Computed values

At the optB86b-vdW level, InGaS2 in I4/mcm shows a cell volume per atom of 23.0 A^3/atom.
According to DFT (r2SCAN), CoVO4 in Cmmm has a cell volume per atom of 9.0 A^3/atom.
At the r2SCAN+rVV10 level, O₃RaZr in Pm3̄m shows a cell volume per atom of 15.2 A^3/atom.
At the DFT (r2SCAN) level, Ba₂O₃ in P4mm shows a cell volume per atom of 19.4 A^3/atom.
At the DFT (r2SCAN) level, YIrGa in Pnma shows a cell volume per atom of 18.9 A^3/atom.
At the r2SCAN+rVV10 level, lithium thiocyanate in C2/m shows a cell volume per atom of 16.0 A^3/atom.
At the DFT (PBE) level, ReTc₂Ti in P4/mmm shows a cell volume per atom of 14.8 A^3/atom.
According to DFT (r2SCAN), NaS₅ScZn₃ in P3̄m1 has a cell volume per atom of 19.9 A^3/atom.
According to DFT (r2SCAN), Ga₂H₂SbSr in Cm has a cell volume per atom of 21.0 A^3/atom.
According to DFT (r2SCAN), LiLuTl₂ in P4/mmm has a cell volume per atom of 23.4 A^3/atom.
According to rev-vdW-DF2, BiRhZr in F4̄3m has a cell volume per atom of 21.9 A^3/atom.
At the r2SCAN+rVV10 level, InSb₃Te₂ in P3̄m1 shows a cell volume per atom of 30.0 A^3/atom.
At the DFT (r2SCAN) level, C₂ClLa₂ in C2/c shows a cell volume per atom of 21.1 A^3/atom.
According to DFT (r2SCAN), K2SnO2 in Pbcn has a cell volume per atom of 21.9 A^3/atom.
At the rev-vdW-DF2 level, GeCl2 in P4122 shows a cell volume per atom of 27.8 A^3/atom.
According to DFT (r2SCAN), CaTh2N2Se2 in R-3m has a cell volume per atom of 21.8 A^3/atom.
At the DFT (r2SCAN) level, CN₂Pb₂S in P2₁/m shows a cell volume per atom of 20.3 A^3/atom.
At the rev-vdW-DF2 level, Bi₂LaTe in Cmcm shows a cell volume per atom of 33.5 A^3/atom.
At the DFT (r2SCAN) level, Cu₂Ge₄Pd₃ in P6₃/mmc shows a cell volume per atom of 15.8 A^3/atom.
At the DFT (r2SCAN) level, F₆Mg₂Zn in P4₂/mnm shows a cell volume per atom of 11.1 A^3/atom.
According to DFT (r2SCAN), KScTe₃Zn in Amm2 has a cell volume per atom of 32.4 A^3/atom.
At the r2SCAN+rVV10 level, K4GeSe4 in P-43n shows a cell volume per atom of 31.9 A^3/atom.
At the HSE06+D3 level, Cu3Ga3Te2I8 in C222 shows a cell volume per atom of 31.8 A^3/atom.
According to hybrid DFT (HSE06), half-Heusler LiMgBi in F-43m has a cell volume per atom of 25.8 A^3/atom.
At the r2SCAN+rVV10 level, β-strontium imide shows a cell volume per atom of 13.6 A^3/atom.
Measurements on La2O6W (Pmn21) find a volume of 15.04 Å³/atom (298 K, diffraction). At the DFT (r2SCAN) level, La₂O₆W in P2/c shows a cell volume per atom of 14.3 A^3/atom.
At the DFT (r2SCAN) level, H₂Li₂PdPt in Cmmm shows a cell volume per atom of 9.8 A^3/atom.
At the DFT (r2SCAN) level, Co₂RhTi in P4/mmm shows a cell volume per atom of 12.7 A^3/atom.
According to r2SCAN+D4, HSSc in P6̄m2 has a cell volume per atom of 12.3 A^3/atom.
According to DFT (PBEsol), La5DyAl2 in Amm2 has a cell volume per atom of 28.5 A^3/atom.
At the DFT (r2SCAN) level, LaLiMg₂ in Cmcm shows a cell volume per atom of 25.9 A^3/atom.
According to DFT (r2SCAN), CaCr2Al20 in Fd-3m has a cell volume per atom of 16.2 A^3/atom.